Simulation summary

* ZnHg2MgSe4 (C2, #5): DFT-PBE average electron effective mass 0.05 m0
* Zr2Hf2C3N (R3m, #160), uniaxial strain ε = +0.75% along [0001]: MACE-MPA-0 (machine-learned potential) ΔE vs. the undeformed cell 0.978 meV/atom, σ_uniaxial (tensile > 0) 3.302 GPa
* NbNI (P-6m2, #187): DFT-PBE (remark: doubtful: it includes the strain energy of another functional's geometry) enthalpy of formation -0.09 eV/atom
* GaCuO2 (R3m, #160), under 6 GPa: WC volume 11.5 Å^3/atom [expt.: GaCuO2 (R-3m) at ambient pressure: volume = 11.32 Å³/atom (diffraction)]
* WMn2Al (Fm-3m): DFT (r2SCAN) total magnetic moment per atom 1.14 μB per atom
* AgSbTi2O6 (R3, #146), -0.75% (0001) biaxial strain: DFT-PBE harmonic average of the effective mass of holes over crystal directions 1.558 m0, ΔE vs. the undeformed cell 1.152 meV/atom, mean in-plane normal stress in the tension-positive convention -1.601 GPa
* TiSiO4 (Cmmm, #65), +1.6% (010) biaxial strain: GW (G0W0 from PBE) calculated minimum direct energy gap 2.743 eV
* TiZrSr2O6 (I4/m, #87), (110) in-plane biaxial strain of +3%, no out-of-plane cell relaxation: DFT-PBEsol (remark: doubtful: the result may have an error that comes from the set-up or the analysis) average electron effective mass 0.79 m0
* Nb2Ta2Li3NaO12 (Cm, #8): DFT-PBE volume 15.1 Å^3/atom
* CrAlO3 (R3c, #161): DFT-PBE calculated density 4.503 g/cm³, mean NN distance 1.901 Å, unit-cell edge length a 4.930 Å, lattice parameter c 13.35 Å, average Al-site bond length (6 nearest neighbors) 1.945 Å
* TaMoS4 (P-6m2), +1.5% biaxial strain in the (0001) plane: DFT (LDA) volume 17.9 Å^3/atom
* PbO, nanosheet, uniaxial Δa/a0 = +2%, with a the shortest lattice vector: SevenNet-0+D3(BJ) (machine-learned potential) ΔE vs. the undeformed cell 1.597 meV/atom, uniaxial membrane stress (negative in compression) 0.780 N/m
* Sn3SiC4 (P-43m, #215): DFT-PBE (remark: doubtful: the k-points may have missed a band edge, or a crossing of bands) average electron effective mass 0.64 m0
* GaBP2 (P3m1, #156): vdW-DF-C09 harmonic average of the effective mass of holes over crystal directions 0.315 m0
* SnMg2SiAs4 (I-4, #82), -1% (110) biaxial strain: hybrid DFT (HSE06) (remark: doubtful: it includes the strain energy of another functional's geometry) ΔE vs. the undeformed cell 1.580 meV/atom
* β-NiMn: DFT-PBEsol calculated density 7.991 g/cm³, mean NN distance 2.485 Å, unit-cell edge length a 2.869 Å, average Mn-site bond length (8 nearest neighbors) 2.485 Å [expt.: a = 2.97 Å (β, cubic, powder, precipitate isolated from aged Fe-Ni-Mn martensite, X-ray diffraction)]
* rosiaite (PbSb2O6), +1% (11-20) biaxial strain: PET-MAD-S 1.6 (machine-learned potential) ΔE vs. the undeformed cell 1.481 meV/atom, mean in-plane normal stress in the tension-positive convention 1.568 GPa
* SnHgK2Cl6 (P4/mmm, #123): PBE+SOC N(E) within ~0.2 eV of EF 0.064 states/eV per atom
* Te3MoO12 (R-3, #148), -0.5% (0001) biaxial strain: DFT-PBE average electron effective mass 0.63 m0
* NiHf2 (Fm-3m): MACE-MPA-0 (machine-learned potential) enthalpy of formation 0.01 eV/atom
* tetragonal SiS2: WC volume 21.6 Å^3/atom [expt.: volume = 21.34 Å³/atom (diffraction)]
* GeGa2Te4, sheet: DFT-PBEsol N(E) within ~0.2 eV of EF 0.260 states/eV per atom
* TiMoCoAl (F-43m): DFT (r2SCAN) total magnetic moment per atom 0.95 μB per atom
* Al4P2AsSb (Cm, #8), uniaxial strain ε = +3% along [010]: DFT (LDA) harmonic average of the effective mass of holes over crystal directions 0.231 m0